First-principles data

M06-SX gives CaZrN2 in R-3m (at 4 GPa) a calculated band-gap energy of 1.63 eV.
DFT-HSE06 gives BeZnO2 in #122 (+1.5% biaxial strain in (100), no Poisson relaxation) a calculated band-gap energy of 4.46 eV.
DFT-HSE06 predicts that CsYTe2 in P63/mmc (on the lattice of CsLaTe2) has a calculated band-gap energy of 2.36 eV.
Hartree-Fock predicts that Ga4NP2As in #8 (+2.4% (001) biaxial strain) has a calculated band-gap energy of 6.26 eV.
PBEsol+D3(BJ) predicts that Mg2CdZnO4 in #115 (+3% (001) biaxial strain) has a calculated band-gap energy of 1.30 eV.
DFT-r2SCAN gives In3P2Sb in I-4m2 (at 3 GPa) a calculated band-gap energy of 0.51 eV.
GW (G0W0@PBE) predicts that KNa2N9 in C2/m has a calculated band-gap energy of 7.08 eV.
DFT-r2SCAN predicts that MnZnGe in #139 has a calculated band-gap energy of 0.00 eV.
TASK gives InAl4Sb5 in #119 (-2.4% (001) biaxial strain) a calculated band-gap energy of 1.70 eV.
DFT-HSE06 predicts that Ba2Rh in #164 has a calculated band-gap energy of 0.00 eV.
DFT (LDA) predicts that Al5PSb4 in #160 has a calculated band-gap energy of 0.36 eV.
vdW-DF-cx gives CuC2NH2Br in #2 (+2.4% (010) biaxial strain) a calculated band-gap energy of 0.90 eV.
DFT-HSE06 gives BaZnSi3 in #119 a calculated band-gap energy of 0.00 eV.
DD-r2SCANH gives Li2O in Fm-3m a calculated band-gap energy of 8.55 eV. As measured, it has a band gap of 8.0 eV (single crystal).
sX-LDA predicts that hexagonal TaB2 has a calculated band-gap energy of 0.00 eV. Measurements on it find a band gap of 0 eV (metallic, no gap).
AM05 gives ZnAl4As4S in R3m (+0.8% biaxial strain in the (0001) plane) a calculated band-gap energy of 1.35 eV.
DFT-HSE06 gives LuScGe2O7 in #5 a calculated band-gap energy of 5.94 eV.
DFT-HSE06 gives wurtzite CdSe a calculated band-gap energy of 1.57 eV. In experiments on it, the band gap is 1.7 eV (bulk).
optB88-vdW predicts that MgSiO3 in #12 (+2.4% biaxial strain in (001), no Poisson relaxation) has a calculated band-gap energy of 4.01 eV. When unstrained MgSiO3 (enstatite, Pbca) is measured, the band gap is 8.8 eV (300 K, normal-incidence specular reflectance).
HSE12s predicts that MgCN2 in #166 (-1% (11-20) biaxial strain) has a calculated band-gap energy of 5.27 eV.
DFT-PBEsol predicts that α-GeSe (+1% uniaxial deformation along [010]) has a calculated band-gap energy of 0.81 eV. Experiment gives unstrained GeSe (Pnma) a band gap of 1.13 eV (single crystal, room-temperature absorption).
rev-vdW-DF2 gives 1T-TaSe2 (-0.8% uniaxial deformation along [11-20]) a calculated band-gap energy of 0.00 eV. In experiments on unstrained TaSe2 (phase not stated), the band gap is 0 eV (a metal, no gap).
evGW0@PBEsol predicts that SrCaZrPbO6 in #146 (+1.6% uniaxial deformation along [1-100]) has a calculated band-gap energy of 3.77 eV.
WC gives IrGe2 in #191 a calculated band-gap energy of 0.00 eV.
DFT-HSE06 gives In4N2PSb in #156 (-3% biaxial strain in (0001), no Poisson relaxation) a calculated band-gap energy of 0.00 eV.
DFT-HSE06 gives ZnCdGe2P3As in P1 a calculated band-gap energy of 1.60 eV.
HISS gives Ta2Au3 in Fmmm a calculated band-gap energy of 0.00 eV.
DFT-PBEsol gives BiSO in #139 a calculated band-gap energy of 0.25 eV.
optB88-vdW gives GaIn4As3P2 in #160 (under 2 GPa) a calculated band-gap energy of 0.00 eV.
DFT-HSE06 predicts that Zn2SnSiN4 in I-4 has a calculated band-gap energy of 2.77 eV.
DFT-HSE06 gives CaMg in #221 (using the CaZn cell parameters) a calculated band-gap energy of 0.00 eV.
HSE12s+SOC gives As3AlN3Sb in #8 a calculated band-gap energy of 0.00 eV.